Simulation summary

Q: What does DFT (r2SCAN) give for orthorhombic La2ZrS5 [Pnma, #62]?
A: The theoretical E_gap is 1.42 eV.

Task: estimate the DD-RSH-CAM with spin-orbit coupling result for ZrCuSiAs-type LaZnAsO.
Answer: theoretical E_gap 1.46 eV
As measured, it has a band gap of 1.5 eV (tetragonal ZrCuSiAs-type, quoted from earlier work).

Q: What does DFT (r2SCAN) give for PaPt2Al [Fm-3m]?
A: The theoretical E_gap is 0.00 eV.

Task: estimate the HSE06 with spin-orbit coupling result for tetragonal CuMg2AlTe4 [I-42m, #121].
Answer: theoretical E_gap 2.31 eV

Q: What does an optimally tuned hybrid with spin-orbit coupling give for CdInSbTe [R3m]?
A: The theoretical E_gap is 0.60 eV.

Q: What does hybrid DFT (HSE06) give for LuTa7O19 [P-6c2]?
A: The theoretical E_gap is 4.86 eV.

Q: What does hybrid DFT (HSE06) give for KH [Fm-3m]?
A: The theoretical E_gap is 4.50 eV.

Task: estimate the hybrid DFT (HSE06) result for Cs2NaSbCl6 double perovskite [Fm-3m].
Answer: theoretical E_gap 3.88 eV

Task: estimate the hybrid DFT (HSE06) result for tetragonal Ag2GaBS4 [I-4, #82].
Answer: theoretical E_gap 2.79 eV

Task: estimate the hybrid DFT (HSE06) result for orthorhombic Hg3Te2Se [Imm2, #44].
Answer: theoretical E_gap 0.00 eV

Q: What does HSE06+D3 give for MgGeP2 [I-42d]?
A: The theoretical E_gap is 2.00 eV.
Experiment gives MgGeP2 (sphalerite, F-43m) a band gap of 2.0 eV.

Task: estimate the DD-RSH-CAM with spin-orbit coupling result for rhombohedral InSiTe3 [R-3, #148].
Answer: theoretical E_gap 1.22 eV

Task: estimate the hybrid DFT (HSE06) result for orthorhombic PbTi2O5 [Pmmn, #59].
Answer: theoretical E_gap 3.76 eV

Q: What does hybrid DFT (HSE06) give for rhombohedral Sc3IrO6 [R-3, #148]?
A: The theoretical E_gap is 3.88 eV.

Task: estimate the hybrid DFT (HSE06) result for orthorhombic Cu2CdSnTe2Se2 [Fmm2, #42].
Answer: theoretical E_gap 0.53 eV

Task: estimate the hybrid DFT (HSE06) result for orthorhombic YMn2O5 [Pbam, #55].
Answer: theoretical E_gap 3.03 eV
Experimentally, it has an optical gap of 1.21 eV.

Q: What does G0W0 with spin-orbit coupling give for cubic Zn2Sn3O8 [P4332, #212]?
A: The theoretical E_gap is 3.98 eV.

Task: estimate the r2SCAN+rVV10 result for tetragonal ScTiSb [I4/mmm, #139].
Answer: theoretical E_gap 0.00 eV

Task: estimate the TASK result for orthorhombic MgGa2SnN4 [Pmn21, #31].
Answer: theoretical E_gap 2.45 eV

Q: What does hybrid DFT (HSE06) give for PrGeO [R-3m] (remark: 4f levels left out)?
A: The theoretical E_gap is 1.00 eV.

Q: What does hybrid DFT (HSE06) give for monoclinic titanium triselenide (TiSe3) [P21/m, #11]?
A: The theoretical E_gap is 0.52 eV.

Q: What does DD-RSH-CAM with spin-orbit coupling give for orthorhombic Sr2CaAlO4F [Fmmm, #69]?
A: The theoretical E_gap is 7.88 eV.

Q: What does DD-RSH-CAM with spin-orbit coupling give for cubic ordered In1.5Ga0.5O3 [Ia-3, #206]?
A: The theoretical E_gap is 3.82 eV.

Task: estimate the DFT (r2SCAN) result for tetragonal Rh2TaGa [I4/mmm, #139].
Answer: theoretical E_gap 0.00 eV

Task: estimate the DFT (r2SCAN) result for orthorhombic YReO4 [Cmcm, #63].
Answer: theoretical E_gap 0.00 eV

Task: estimate the DFT (r2SCAN) result for rhombohedral La2CF [R-3m, #166].
Answer: theoretical E_gap 0.00 eV

Task: estimate the DD-r2SCANH with spin-orbit coupling result for Ag2MgSiTe4 [I-4].
Answer: theoretical E_gap 1.77 eV

Q: What does hybrid DFT (HSE06) give for hexagonal cesium auride oxide (Cs3AuO) [P63/mmc, #194]?
A: The theoretical E_gap is 2.44 eV.

Q: What does DFT (r2SCAN) give for monoclinic Ba2AuTaO6 [P21/m, #11]?
A: The theoretical E_gap is 0.92 eV.

Q: What does hybrid DFT (HSE06) give for monoclinic Na2PtS3 [C2/m, #12]?
A: The theoretical E_gap is 2.05 eV.

Q: What does hybrid DFT (HSE06) give for orthorhombic Fe2SiSe4 [Pnma, #62]?
A: The theoretical E_gap is 1.84 eV.
As measured, it has a band gap of 0.66 eV (olivine-type orthorhombic, diffuse reflectance spectroscopy).

Task: estimate the DFT (r2SCAN) result for monoclinic Nb8TlC4 [C2/m, #12].
Answer: theoretical E_gap 0.00 eV